Calculated properties

Formula, Symmetry, System, Functional, Remark, Result, experiment
CaPdAlGe, R3m, -, r2SCAN, -, D_calc 4.909 g cm⁻³; mean distance to the closest neighbouring atom 2.662 angstrom; cell parameter a 4.285 angstrom; c 15.71 angstrom; ⟨d⟩ from the Al site to its 3 NNs 2.477 angstrom, -
ScGaAlN3, Imm2, -, r2SCAN, -, maximum first-shell bond length around nitrogen 2.201 angstrom, -
TaRhCu2, I-4m2, -, PBEsol, -, lowest optical phonon frequency at Γ (imaginary shown as negative) 137.9 1/cm; basal-plane ρe-ph at 300 K 44.56 μΩ-cm; phonon-limited resistivity along the c axis at 300 K 160.3 μΩ-cm; electronic mean free path at T = 300 K 6.589 nm, -
MgBeZn2O4, I-42m, -, HSE06, -, calculated bandgap energy 4.0 eV, -
costibite CoSbS, Pmn21, -, PBEsol+DMFT, -, max. long-lived d moment (PM state) 0.060 μB; maximum short-time (τ = 0) d-shell moment 1.336 μB; m*/m_band 1.257, -
Mo5Al, Cmmm, -, PBEsol, -, lowest optical phonon frequency at Γ (imaginary shown as negative) 115.4 1/cm, -
AuPdAgIn, Pmmm, -, HSE06, -, calculated bandgap energy 0.0 eV, -
TiNbO4, I-4m2, +1% uniaxial strain along [001], HSE06, -, DOS within ~0.2 eV of EF 0.138 states/eV per atom; spin polarization P close to the Fermi level 64.06 %; largest local magnetic moment (spin contribution) 0.626 μB; elastic strain energy 0.507 meV/atom; σ_uniaxial (tensile > 0) 1.323 GPa, -
defect chalcopyrite CdIn2Te4, I-4, -, PBEsol, -, volume per atom 34 Å^3/atom, volume = 34.10 Å³/atom (diffraction)
ordered In0.25Al0.75P0.25As0.75, Pmm2, -, r2SCAN+D3(BJ)-ATM, -, lowest optical phonon frequency at Γ (imaginary shown as negative) 61.58 1/cm; ε∞ (isotropic average) 8.650; polarization-averaged long-wavelength refractive index 2.941, -
ordered Mg0.25Cd0.5Zn0.25O, R3m, +5.4% shear strain between [0001] and [11-20], HSE06, -, mean distance to the closest neighbouring atom 2.041 angstrom; smallest first-neighbour distance of oxygen 1.946 angstrom; maximum first-shell bond length around oxygen 2.197 angstrom, -
Rb2KTeH, P4/mmm, "+3% uniaxial strain along [100], other dimensions held", SG4, -, lowest optical phonon frequency at Γ (imaginary shown as negative) 31.69 1/cm; ε∞ (isotropic average) 4.024; polarization-averaged long-wavelength refractive index 2.006, -
BeCd2Zn3Te6, P3m1, -, r2SCAN, -, volume per atom 30 Å^3/atom, -
ordered Ti0.5Zr0.5TaSi, I4mm, -, PBEsol, without LO-TO splitting, top zone-centre optical mode 395 1/cm, -
MgBeGe2As4, I-4, -, PBEsol, doubtful, static dielectric constant ε0 15, -
EuCa3Zn2, P4mm, -, PBEsol+U+SOC, -, DOS within ~0.2 eV of EF 0.746 states/eV per atom; largest local magnetic moment (spin contribution) 6.752 μB; largest absolute orbital contribution to an atom's magnetic moment 0.035 μB, -
MgZn5Te6, P3m1, -, AM05, -, CBM effective mass 0.10 m₀, -
Y2AsN, P4/mmm, -, PBEsol, -, volume per atom 19 Å^3/atom, -
Li3Te2, P-3m1, -, LDA, -, calculated bandgap energy 0.0 eV, -
ordered Hf0.5Ti0.5As0.5P0.5, P-6m2, -, MACE-MPA-0 (machine-learned potential), -, ΔHf -1.1 eV per atom, -
FePd2Cu, P4/mmm, -, rev-vdW-DF2, -, volume per atom 13 Å^3/atom, -
Pd3Zn, Pmmm, -, r2SCAN+SOC, -, calculated bandgap energy 0.0 eV, -
Br3F, Cmc21, -, SevenNet-0+D3(BJ) (machine-learned potential), -, volume per atom 28 Å^3/atom, -
BaMg3, Pmmm, -, LDA+SOC, doubtful, Fermi velocity averaged over the Fermi surface 4.400 10⁵ m/s, -